First-principles data

At the LDA level, InSrPbSbO$_{6}$ [F$\bar{4}$3m] (remark: doubtful) shows a hole effective mass m$_{h}$* harmonically averaged over directions of 1.234 m_e.

At the PBEsol level, manganese aluminum boride MAB phase (spiral magnetic structure, 120° turn angle) shows a mean atomic volume of 8.8 Å³/atom. In experiments on Mn2AlB2 (Cmmm), the volume is 9.35 Å³/atom (diffraction).

According to PBEsol, Cu$_{2}$FeSc$_{8}$ [C2/m] has a formation enthalpy of -0.15 eV atom⁻¹.

According to PET-OMat-S (machine-learned potential), TiV4Nb [F-43m] has a lowest optical phonon frequency at Γ (imaginary shown as negative) of 162.9 cm^-1.

At the HSE06 level, VNiO$_{4}$ [Imma] ((001) in-plane biaxial strain of +2.4%) shows a calculated VBM–CBM gap of 1.38 eV.

At the HSE06 level, Sc4CoCu3 [P4/mmm] shows a polycrystalline transverse sound velocity of 2.956 km/s and a θ$_{D}$^el of 379.8 K.

According to PBEsol, MgPb2SeTe2 [Immm] has an effective mass of electrons of 0.24 m_e.

At the HSE06 level, Cu$_{4}$AgRu$_{3}$ [Cm] (constrained to the Co$_{3}$AgCu$_{4}$ lattice) shows an electronic DOS in a window of about ±0.2 eV centered on the Fermi energy of 0.503 states/eV per atom.

According to PBEsol, TiNbSi4 [C2/m] (-1.5% biaxial strain in the (001) plane) has an electronic DOS in a window of about ±0.4 eV centered on the Fermi energy of 0.413 states/eV per atom, an elastic strain energy of 5.526 meV atom⁻¹ and an average in-plane stress (σ$_{xx}$ + σ$_{yy}$)/2 (tensile > 0) of -3.948 GPa.

According to r2SCAN, Ti$_{9}$O$_{17}$ [P$\bar{1}$] ((010) in-plane biaxial strain of -2%) has a longest center-to-vertex distance in the O coordination polyhedron of 2.149 angstrom and an ε$_{⊥}$ (normal to the (010) plane) of 1.486 %.

According to r2SCAN, Zr4Ta2SiC4 [C2/m] (at 2 GPa) has a calculated VBM–CBM gap of 0.00 eV.

According to r2SCAN, Al$_{2}$Sc$_{3}$Y$_{3}$N$_{8}$ [R3m] has a formation enthalpy of -1.76 eV atom⁻¹.